Crystal & Symmetry & System & expt. & Theory & Remark & Result \\
\hline
tetragonal Ni$_2$P$_2$Tm & I4/mmm & - & - & DFT (r2SCAN) & - & crystallographic density D$_x$ 8.53 g/cm^3; total DOS at the Fermi energy 0.28 per eV per atom \\
NaGdCoWO6 & P21 & - & - & DFT (r2SCAN) & - & crystallographic density D$_x$ 7.46 g/cm^3; energy above the convex hull of competing phases 15 meV/atom; E$_{coh}$ 5.98 eV atom⁻¹ \\
wurtzite lithium bromide & P6$_3$mc & - & LiBr (NaCl type, Fm-3m): formation enthalpy = -83.9 kcal/mol (298 K) & hybrid DFT (HSE06) & - & ΔH$_f$ -1.70 eV atom⁻¹ \\
triclinic CLa$_8$O$_{26}$Si$_5$Sr$_2$ & P1 & ($\bar{1}$11) face & - & DFT (r2SCAN) & - & γ$_{surf}$ 1.17 J m-2 \\
CaAl2O4 & Fd-3m & (311) surface & - & r2SCAN+rVV10 & may be polar & γ$_{surf}$ 1.61 J m-2 \\
Fe7Co24As & Pm-3m & - & - & DFT (r2SCAN) & - & volume 11.1 Å³ per atom \\
Zr8O3N2 & C2/m & - & - & DFT (r2SCAN) & - & net magnetization 0.00 μB/atom \\
monoclinic Ag$_2$Nb$_4$O$_{11}$ & Cc & - & volume = 12.12 Å³/atom (diffraction) & hybrid DFT (HSE06) & - & volume 12.2 Å³ per atom \\
Li2RuO3 & C2/m & (10-1) surface & - & DFT (r2SCAN) & - & γ$_{surf}$ 0.99 J m-2 \\
ilmenite-type O$_3$SnTi & - & - & - & r2SCAN+U+rVV10 & - & crystallographic density D$_x$ 4.68 g/cm^3; energy above the convex hull of competing phases 30 meV/atom \\
rhombohedral BiScO$_3$ (bismuth scandium oxide) & R3c & Sc vacancy (V$_{Sc}$) & - & the study of a defect (r2SCAN, against HSE06's band edges) & - & E$_{form}$ (mid-gap Fermi level, growth conditions favoring the defect) 1.04 eV \\
ScOs2 & P63/mmc & - & - & DFT (r2SCAN) & - & ΔH$_f$ -0.42 eV atom⁻¹ \\
orthorhombic C$_7$PtSi$_4$V$_{20}$ & Cmm2 & (102) face & - & DFT (r2SCAN) & - & γ$_{surf}$ 2.60 J m-2 \\
monoclinic SSe$_2$Tl$_2$ & P2$_1$/c & - & - & r2SCAN+rVV10 & - & net magnetization 0.00 μB/atom \\
In2TeS5 & P1 & - & - & DD-r2SCANH with spin-orbit coupling & - & DD-r2SCANH minimum direct gap minus fundamental gap 0.19 eV \\
rhombohedral B$_2$Pd$_7$Sr$_3$ & R$\bar{3}$m & - & - & DFT (r2SCAN) & - & crystallographic density D$_x$ 8.09 g/cm^3; energy above the convex hull of competing phases 3 meV/atom; E$_{coh}$ 4.48 eV atom⁻¹; total DOS at the Fermi energy 0.21 per eV per atom \\
beta-gallium sesquioxide & C2/m & - & - & the study of doping limits (r2SCAN, against HSE06's band edges) & - & E$_{pin}$(p-type) − E$_{VBM}$ 0.93 eV; E$_C$ − E$_F$ at the n-type doping limit -0.83 eV \\
tetragonal AlLiMg$_{14}$O$_{16}$ & P4/mmm & - & - & DFT (r2SCAN) & - & volume 9.2 Å³ per atom \\
cubic Ga$_2$NTa$_3$ & P4$_1$32 & (221) face & - & r2SCAN+rVV10 & - & γ$_{surf}$ 2.28 J m-2 \\
orthorhombic AlMn$_5$ & Cmmm & (010) face & - & RPBE & relaxed again to a volume 8% smaller than its try's & RPBE ΔE$_{ads}$(*O) -1.29 eV; RPBE ΔE$_{ads}$(*C) 0.47 eV; DFT-RPBE ΔΔE_ads(C − O) 1.76 eV \\
trigonal AlGeO$_3$ & P$\bar{3}$1m & - & - & r2SCAN+rVV10 & - & volume 11.6 Å³ per atom \\
YTiNi & P4/nmm & interstitial Sb & - & DFT (r2SCAN) & with one Ni atom pushed out of its site & relaxation volume Ω$_{rel}$ of an interstitial antimony atom 30.9 Å3 \\
rhombohedral Mo$_2$O$_3$ (dimolybdenum trioxide) & R$\bar{3}$c & - & - & r2SCAN+U, Reuss's bound at 300 K & - & Reuss-averaged bulk modulus at room temperature from r2SCAN with a Hubbard U correction 191.3 GPa \\
rock-salt PbTe & Fm-3m & - & volume = 33.36 Å³/atom (120 K, diffraction) & r2SCAN+rVV10 & - & volume 34.2 Å³ per atom \\
9R-barium manganese trioxide & - & - & - & r2SCAN+U & - & ΔH$_f$ -2.54 eV atom⁻¹ \\
rhombohedral Lu$_6$O$_{12}$W & R$\bar{3}$ & - & - & r2SCAN+rVV10 & - & crystallographic density D$_x$ 9.86 g/cm^3; energy above the convex hull of competing phases -11 meV/atom; E$_{coh}$ 7.35 eV atom⁻¹ \\
monoclinic BK$_2$NaP$_2$ & C2/m & (10$\bar{1}$) face & - & HSE06, as a correction to r2SCAN+rVV10 & about 0.6 eV less on a face of like energy & HSE06 ionization potential 3.50 eV; HSE06 electron affinity 0.92 eV \\
orthorhombic TlCaBr$_3$ (thallium calcium bromide) & Cmcm & - & - & G₀W₀@r2SCAN (with r2SCAN's spin-orbit coupling added) & - & theoretical minimum direct band gap (G0W0+SOC) 5.74 eV; theoretical difference between the direct and fundamental band gaps (G0W0+SOC) 0.16 eV \\
tetragonal Cl$_4$I$_2$K$_2$Te & I4/m & - & - & r2SCAN+rVV10 & - & ΔH$_f$ -1.29 eV atom⁻¹ \\
orthorhombic Sb$_4$SeY$_5$ & Immm & (010) face & - & r2SCAN+rVV10 & - & work function 3.59 eV \\
cubic AcMnO$_3$ & Pm$\bar{3}$m & - & - & r2SCAN+rVV10 & - & crystallographic density D$_x$ 8.89 g/cm^3; energy above the convex hull of competing phases -68 meV/atom; E$_{coh}$ 6.27 eV atom⁻¹; total DOS at the Fermi energy 0.10 per eV per atom \\
rhombohedral Bi$_2$CaS$_4$ & R$\bar{3}$m & (0001) face & - & r2SCAN+rVV10 & - & γ$_{surf}$ 0.14 J m-2 \\